## BN, sheet
PBEsol results
ionization energy: 5.89 eV

## (010) AlY$_{3}$O$_{6}$ surface (Cm, No. 8), slab thickness = 6.9 Å
revPBE results
ionization energy: 4.51 eV

## (11$\bar{2}$0) Al$_{4}$GaP$_{5}$ surface (R3m, No. 160), slab thickness = 3.9 Å
r²SCAN results
ionization energy: 6.19 eV

## MoWSeS$_{2}$Te, nanosheet
PBEsol results
remark: doubtful
ionization energy: 5.95 eV

## 2H-tungsten disulfide, nanosheet, 1-layer
LDA results
ionization energy: 6.05 eV
measured: WS2 (R3m): ionisation energy 5.74 eV (film, 1 layer)

## GaInS$_{2}$, nanosheet
r2SCAN+D4 results
remark: doubtful
ionization energy: 6.77 eV

## (11$\bar{2}$0) ZnSiCS surface (R3m, No. 160), slab thickness = 9.9 Å
PBEsol results
ionization energy: 5.02 eV

## W$_{4}$S$_{7}$Te (Cm, No. 8), nanosheet, 2L
PBE+D3(BJ) results
remark: doubtful
ionization energy: 5.61 eV

## (010) Al$_{2}$Ga$_{3}$P$_{5}$ surface (Cm, No. 8), slab thickness = 7.7 Å
LDA results
ionization energy: 5.68 eV

## beta-BaZn2As2 (I4/mmm), (101) surface, 11.7 Å film
PBEsol results
ionization energy: 4.45 eV

## tin monoxide (Pmn2$_{1}$, No. 31), nanosheet, 3L
PBE+D3(BJ) results
ionization energy: 4.95 eV
measured: SnO (P4/nmm): ionisation energy 4.65 eV (film, p-type, measured in air, photoelectron spectroscopy in air)

## mercury sulfide, (110) thin film, with a thickness of about 10 Å
HSE06@PBE results
ionization energy: 6.08 eV

## Bi$_{2}$Sb$_{2}$SeS$_{3}$Te$_{2}$, nanosheet
HSE06@PBE results
ionization energy: 6.14 eV

## (110) gallium phosphide surface, slab thickness = 11.7 Å
PBE results
ionization energy: 5.32 eV
measured: ionisation energy 6.01 eV ((110) face)

## (001) Al$_{4}$GeO$_{8}$ surface (C2/m, No. 12), slab thickness = 15.2 Å
PBE results
ionization energy: 6.58 eV

## SrZn2AsSb (P3m1), (11-20) surface, 4.3 Å film
PBE results
ionization energy: 4.23 eV